Computed values

SnMnCaO$_4$ [Imma, #74] was studied in r²SCAN+U (remark: without LO-TO splitting), where its top zone-centre optical mode equals 632 1/cm.
Within r²SCAN+rVV10, vacancy-ordered double perovskite Cs$_2$TeBr$_6$ (remark: without LO-TO splitting) is found to have a top zone-centre optical mode of 190 1/cm.
Within r²SCAN+U, Mn$_2$CrV$_3$P$_6$O$_{24}$ [P1, #1] (remark: without LO-TO splitting) is found to have a top zone-centre optical mode of 1225 1/cm.
Within r2SCAN, Al$_2$Zn$_3$S$_6$ [R3, #146] (remark: without LO-TO splitting) is found to have a top zone-centre optical mode of 441 1/cm.
NbPr$_3$O$_4$Cl$_6$ [P6$_3$/m, #176] was studied in r2SCAN (remark: has imaginary modes; without LO-TO splitting), where its top zone-centre optical mode equals 798 1/cm.
Within r2SCAN, RuFeTiSi [F$\bar{4}$3m, #216] (remark: without LO-TO splitting) is found to have a top zone-centre optical mode of 323 1/cm.
Bi$_4$La$_2$O$_9$ [P$\bar{3}$c1, #165] was studied in r2SCAN (remark: has imaginary modes; without LO-TO splitting), where its top zone-centre optical mode equals 587 1/cm.
HgSbAs [R3m, #160] was studied in r²SCAN+rVV10 (remark: has imaginary modes; without LO-TO splitting), where its top zone-centre optical mode equals 232 1/cm.
Within r²SCAN+rVV10, Al$_2$MgSe$_4$ [I$\bar{4}$, #82] (remark: without LO-TO splitting) is found to have a top zone-centre optical mode of 380 1/cm.
LiSr2(CN2)Br3 [Fd-3m] was studied in r2SCAN (remark: without LO-TO splitting), where its top zone-centre optical mode equals 2144 1/cm.
Cu2ZnSiSe4 [Pmn21] was studied in r2SCAN (remark: without LO-TO splitting), where its top zone-centre optical mode equals 413 1/cm.
Mg$_2$SrBa$_3$Te$_2$O$_{12}$ [R3m, #160] was studied in r2SCAN (remark: without LO-TO splitting), where its top zone-centre optical mode equals 746 1/cm.
SnZr$_2$Ca$_3$N$_6$ [C2/m, #12] was studied in r2SCAN (remark: without LO-TO splitting), where its top zone-centre optical mode equals 613 1/cm.
CaCO3-IIIb [P-1] was studied in r2SCAN (remark: without LO-TO splitting), where its top zone-centre optical mode equals 1538 1/cm. In experiments on CaCO3 (Pnma), the highest zone-centre phonon is 1575 cm⁻¹ (298 K, Raman spectroscopy).
Within r2SCAN, Ag$_2$ZrSe$_2$O$_6$F$_2$ [Cmce, #64] (remark: has imaginary modes; without LO-TO splitting) is found to have a top zone-centre optical mode of 838 1/cm.
CaSO$_4$·2H$_2$O [C2/c, #15] was studied in r²SCAN+rVV10 (remark: without LO-TO splitting), where its top zone-centre optical mode equals 3628 1/cm.
InPSe2S2 [P1] was studied in r²SCAN+rVV10 (remark: without LO-TO splitting), where its top zone-centre optical mode equals 529 1/cm.
Within r²SCAN+rVV10, Tm$_2$BaS$_4$ [Pnma, #62] (remark: without LO-TO splitting) is found to have a top zone-centre optical mode of 334 1/cm.
Pt$_2$Si [I4/mmm, #139] was studied in r2SCAN (remark: without LO-TO splitting), where its top zone-centre optical mode equals 333 1/cm.
Rb2In2As2O [C2/m] was studied in r²SCAN+rVV10 (remark: without LO-TO splitting), where its top zone-centre optical mode equals 591 1/cm.
Within r2SCAN, BaPdI$_4$O$_{12}$ [P1, #1] (remark: without LO-TO splitting) is found to have a top zone-centre optical mode of 809 1/cm.
Within r2SCAN, Ru$_6$Gd$_4$O$_{19}$ [I23, #197] (remark: without LO-TO splitting) is found to have a top zone-centre optical mode of 704 1/cm.
MnP-type NiGe was studied in r2SCAN (remark: without LO-TO splitting), where its top zone-centre optical mode equals 279 1/cm.
Within r2SCAN, In(IO3)3 [P63] (remark: without LO-TO splitting) is found to have a top zone-centre optical mode of 841 1/cm.